Q: What does r²SCANh give for cubic LuH2?
A: The heat of formation is -0.77 eV atom⁻¹.
Experimentally, LuH2 (Fm-3m) has a formation enthalpy of -49.5 kcal/mol, or -0.716 eV/atom (from dissociation pressures).

Task: estimate the revPBE+D3 result for rocksalt MgS.
Answer: ε_s 12.9
In experiments on MgS (Fm-3m), the static permittivity is 11 (rock salt).

Task: estimate the G0W0@r²SCAN, plus r²SCAN's shift by spin-orbit coupling result for K4Nb6O17 (Pna2_1, orthorhombic) (at the r2SCAN geometry).
Answer: calculated direct gap E_g^dir 4.73 eV
Experimentally, it has a band gap of 3.3 eV (approximate value).

Task: estimate the G0W0@r²SCAN, plus r²SCAN's shift by spin-orbit coupling result for K2AgIn3Se6 (C2/c, monoclinic) (r2SCAN+rVV10 optimized structure).
Answer: calculated direct gap E_g^dir 2.44 eV

Task: estimate the GGA-PBEsol result for orthorhombic I (Cmce).
Answer: electronic contribution to the dielectric constant 16.8

Q: What does r²SCAN0 give for EuZn2P2 (P-3m1, trigonal)?
A: The spin magnetic moment μ_S on the europium atom is 6.92 μ_B.

Task: estimate the GGA-PBE result for LiMgPO4 (Pnma, orthorhombic) (remark: of the electrons alone, at long wavelengths).
Answer: index of refraction 1.64 and optical birefringence 0.0199

Task: estimate the GGA-PBEsol result for Ge-I.
Answer: longitudinal wave velocity v_l 5.00 km s⁻¹, S-wave velocity V_S 3.03 km s⁻¹ and θ_Debye 349 K
As measured, Ge (Fd-3m) has a longitudinal speed of sound of 5400 m/s (low frequency), a transverse speed of sound of 3.1 km/s (293 K) and a Debye temperature of 378 K (diamond cubic, calorimetric, from low-temperature heat capacity).

Task: estimate the GGA-PBE result for hübnerite (MnWO4).
Answer: heat of formation -1.96 eV atom⁻¹
When it is measured, the formation enthalpy is -1305 kJ/mol (monoclinic, 298 K).

Q: What does PBE0 give for α-NbO2?
A: The shear modulus (isotropic average) is 101 GPa, the E_iso is 265 GPa, the effective isotropic Poisson ratio is 0.318, the elastic tensor component C11 is 435 GPa, the elastic tensor component C12 is 104 GPa and the elastic tensor component C13 is 176 GPa.
As measured, NbO2 (I41/a) has a shear modulus of 97.19 GPa (tetragonal, 296 K, Hill average from single-crystal constants, ultrasonic pulse), a Poisson's ratio of 0.318 (tetragonal, 298 K, Hill average from single-crystal constants, ultrasonic pulse), a C11 of 433 GPa (single crystal, 293 K), a C12 of 93 GPa (low-temperature phase (distorted rutile), single crystal, low temperature) and a C13 of 171 GPa (low-temperature phase (distorted rutile), at low temperature).

Task: estimate the PBE0 result for chalcocyanite (CuSO4).
Answer: spin magnetic moment μ_S on the copper atom 0.80 μ_B
Measurements on it find an ordered moment of 0.83 μB (for Cu, 4.2 K).

Task: estimate the CAM-B3LYP result for hexagonal LaBr3 (r2SCAN+rVV10 optimized structure).
Answer: calculated VBM–CBM gap 7.60 eV
When it is measured, the band gap is 5.9 eV.

Q: What does r²SCAN+D4 give for cubic CdSe (F-43m, cubic)?
A: The calculated VBM–CBM gap is 1.06 eV.
When it is measured, the band gap is 1.7 eV (sphalerite, 300 K, direct).

Q: What does r²SCAN give for TbB4 (P4/mbm, tetragonal)?
A: The a-axis length is 7.109 Å.
When TbB4 (P4/mbm) is measured, a = 7.119, c = 4.029 Å (295 K, synchrotron powder XRD).

Q: What does r²SCAN+D3 give for spinel MnFe2O4 (Fd-3m, cubic) (remark: D3 may have made this false)?
A: The a-axis length is 8.436 Å.
Measurements on it find a = 8.56 Å (H1_1 (spinel type), diffraction).

Q: What does r²SCAN+D4 give for KAl3(SO4)2(OH)6 (R-3m, rhombohedral)?
A: The elastic tensor component C33 is 76.6 GPa, the elastic tensor component C44 is 49.2 GPa and the elastic tensor component C66 is 73.8 GPa.

Task: estimate the r²SCAN result for MgB4 (Pnma).
Answer: heat of formation -0.17 eV atom⁻¹
As measured, MgB4 (Pnma) has a formation enthalpy of -25.1 kcal/mol (298 K, high-temperature equilibrium).

Task: estimate the LDA result for Li2In2GeS6 (Cc, monoclinic).
Answer: calculated VBM–CBM gap 1.78 eV
When it is measured, the band gap is 3.45 eV (powder).

Q: What does GGA-PBEsol give for triclinic CuWO4 (P-1, triclinic)?
A: The heat of formation is -1.63 eV atom⁻¹.
In the lab, it shows a formation enthalpy of -1105 kJ/mol, or -1.9088 eV/atom (298 K).

Q: What does r²SCAN, Reuss's bound at 300 K give for fcc Ca (Fm-3m)?
A: The B_0 is 17 GPa.
Measurements on it find a bulk modulus of 17 GPa (fcc).

Task: estimate the MS2 result for SiP2O7 (Pa-3, cubic).
Answer: volume per atom 11.2 Å³/atom
Experimentally, SiP2O7 (P21/c) has a volume of 10.88 Å³/atom (diffraction).

Q: What does rVV10 give for calcite-type MnCO3?
A: The spin magnetic moment μ_S on the manganese atom is 4.15 μ_B.
As measured, MnCO3 (R-3c) has an ordered moment of 5 μB (calcite, for Mn).

Task: estimate the RPBE result for NaMnF3 (Pnma).
Answer: shear modulus (isotropic average) 23.6 GPa, E_iso 61.3 GPa, effective isotropic Poisson ratio 0.301, elastic tensor component C11 91.8 GPa, elastic tensor component C12 34.2 GPa and elastic tensor component C13 38.5 GPa

Task: estimate the LAK result for B2 RuAl (Pm-3m).
Answer: heat of formation -0.75 eV atom⁻¹
In experiments on it, the formation enthalpy is -120 kJ/mol, or -0.64 eV/atom.

Task: estimate the HSE06+D3 result for zinc-blende InAs (F-43m).
Answer: highest Γ phonon frequency (with NAC) 248 cm-1 and longitudinal optical phonon frequency at the Γ point 248 cm-1
As measured, it has a zone-centre LO phonon of 243.3 cm⁻¹.

Q: What does r²SCAN+rVV10 give for Sr2YTaO6 (P2_1/c, monoclinic)?
A: The atomization energy per atom is 6.90 eV atom⁻¹.

Q: What does RPBE give for Pd3P2S8 (P-3m1, trigonal) (remark: it relaxed far from the starting structure)?
A: The calculated VBM–CBM gap is 1.78 eV.
Experimentally, it has an optical gap of 2.2 eV (approximate value).

Task: estimate the AM05 result for dolomite CaMg(CO3)2 (R-3).
Answer: volume per atom 10.8 Å³/atom
In the lab, it shows a volume of 10.71 Å³/atom (diffraction).

Task: estimate the PBE0 result for BeAl6O10 (P2_1/c, monoclinic).
Answer: heat of formation -3.14 eV atom⁻¹
Experiment gives BeAl6O10 (phase not stated) a formation enthalpy of -1342.6 kcal/mol, or -3.4248 eV/atom (298 K).

Q: What does OFR2 give for zincblende HgSe (F-43m, cubic)?
A: The elastic tensor component C33 is 60.0 GPa, the elastic tensor component C44 is 20.4 GPa and the elastic tensor component C66 is 20.4 GPa.
In experiments on it, the C44 is 22.7 GPa (ultrasonic wave velocities).

Task: estimate the RPBE result for CsGdHgSe3 (Cmcm, orthorhombic).
Answer: calculated direct gap E_g^dir 1.27 eV
As measured, CsGdHgSe3 (Cmcm) has a band gap of 2.54 eV (orthorhombic, single crystal, (010) face).

Q: What does revPBE+D3 give for orthorhombic K3SbS4?
A: The volume per atom is 27.9 Å³/atom.
When it is measured, the volume is 29.12 Å³/atom (diffraction).